According to PBE, monoclinic YSc2N3 (C2/m, monoclinic) (ε_biax = +1.5% in the (001) plane) has a lattice constant a of 5.785 Å, a lattice constant b of 10.02 Å, a lattice constant c of 5.668 Å, a density of 4.745 g/cm³, a mean distance to the nearest neighbour of 2.302 Å and a shortest distance from Y to its first shell of neighbours of 2.394 Å.

At the PBE level, tetragonal Fe2Co3Pt3 (P-4m2, tetragonal) (ε_biax = -0.8% in the (001) plane) shows a lattice constant a of 3.713 Å, a lattice constant c of 7.560 Å, a density of 13.93 g/cm³, a mean distance to the nearest neighbour of 2.602 Å, a shortest distance from Fe to its first shell of neighbours of 2.592 Å and a longest distance from Fe to its first shell of neighbours of 2.707 Å.

In experiments on CaNiSi2O6 (C2/c), a = 9.734, b = 8.891, c = 5.228 Å (single crystal, single-crystal X-ray diffraction, on the paper's own axes). According to PBE, CaNiSi2O6 (C2/c) (+2% uniaxial strain along [001]) has a lattice constant a of 9.898 Å, a lattice constant b of 8.959 Å, a lattice constant c of 5.402 Å, a density of 3.647 g/cm³, a mean distance to the nearest neighbour of 1.746 Å and a shortest distance from Si to its first shell of neighbours of 1.608 Å.

At the PBE+U level, rhombohedral Gd3Pt7B2 (R-3m, rhombohedral) shows a lattice constant a of 5.516 Å and a lattice constant c of 23.11 Å.

According to LDA, rhombohedral Hf2RuNiSi2 (R-3m, rhombohedral) (pressure: 3 GPa) has a lattice constant a of 3.899 Å, a lattice constant c of 22.28 Å, a density of 9.731 g/cm³, a mean distance to the nearest neighbour of 2.467 Å, a shortest distance from Ni to its first shell of neighbours of 2.396 Å and a longest distance from Ni to its first shell of neighbours of 2.539 Å.

Experimentally, PtSb (P63/mmc) has a = 4.13 Å (NiAs type, X-ray diffraction). At the r2SCAN level, NiAs-type PtSb shows a lattice constant a of 4.176 Å, a lattice constant c of 5.532 Å, a density of 12.60 g/cm³, a mean distance to the nearest neighbour of 2.773 Å, a shortest distance from Sb to its first shell of neighbours of 2.779 Å and a longest distance from Sb to its first shell of neighbours of 2.779 Å.

According to r2SCAN, HfNb2N3 (P2/m) (at 10 GPa) has a lattice constant a of 5.422 Å, a lattice constant b of 3.107 Å, a lattice constant c of 7.601 Å, a density of 10.54 g/cm³, a mean distance to the nearest neighbour of 2.180 Å and a shortest distance from Hf to its first shell of neighbours of 2.169 Å.

According to rVV10, trigonal MgGe2PbO5 (P3m1, trigonal) (pressure: 1 GPa) has a lattice constant a of 3.359 Å, a lattice constant c of 13.55 Å, a density of 5.731 g/cm³, a mean distance to the nearest neighbour of 2.120 Å, a shortest distance from Mg to its first shell of neighbours of 1.939 Å and a longest distance from Mg to its first shell of neighbours of 1.939 Å.